First-principles data

evGW0@r2SCAN predicts that the scandium aluminum telluride ScAlTe₃ (#36) has a calculated minimum direct band gap of 2.026 eV.
HSE12s predicts that the hafnium platinum sulfide HfPt₂S₆ (#12) has a calculated minimum direct band gap of 2.145 eV.
HSEsol predicts that Ca₂GeSe₄ (#65) (at the lattice parameters of Ca₂SnSe₄) has a calculated minimum direct band gap of 0.467 eV and a 50th-percentile optical transition energy of 5.052 eV.
HSE06+D3 gives C₄H₄Cl₂HgN₂O (#14) a calculated minimum direct band gap of 4.360 eV.
Experimentally, TaScBa2O6 (Fm-3m) has a band gap of 4.66 eV (powder, diffuse reflectance). mBJ predicts that double perovskite TaScBa₂O₆ has a calculated minimum direct band gap of 4.299 eV.
HSE06+D3 predicts that the aluminum sulfide AlS₂ (#2) (at the lattice parameters of GaS₂) has a calculated minimum direct band gap of 2.578 eV, a Voigt–Reuss–Hill shear modulus of 12.75 GPa, a polycrystalline Young's modulus (Hill) of 30.95 GPa and a Poisson's ratio (Voigt–Reuss–Hill average) of 0.214.
hybrid DFT (HSE06) gives the rubidium thallium copper hydride RbTlCu₂H₄ (#216) a calculated minimum direct band gap of 2.383 eV.
DFT (r2SCAN) gives Cu₄P₃S₄ (#2) (ε_biax = -2.4% in the (001) plane, all other strains zero) a calculated minimum direct band gap of 1.473 eV.
HISS gives Mg₄Rb₂Cs₂Sb₃As (#107) (at the lattice parameters of Cs₂K₂Mg₄Sb₃As) a calculated minimum direct band gap of 1.942 eV, a m_h* (harmonic average over directions) of 0.523 m₀, a Voigt–Reuss–Hill shear modulus of 14.02 GPa, a polycrystalline Young's modulus (Hill) of 34.84 GPa, an elastic stiffness c11 of 56.75 GPa and an elastic stiffness c12 of 8.15 GPa.
evGW@r2SCAN gives the magnesium mercury zinc sulfide Mg₃HgZn₂S₆ (#8) a calculated minimum direct band gap of 3.655 eV.
r2SCANh predicts that ZnHg₂SeTe₂ (#156) (2 GPa) has a calculated minimum direct band gap of 0.222 eV.
PBEsol+D3(BJ) predicts that LiBSe₂ (#122) has a calculated minimum direct band gap of 1.647 eV.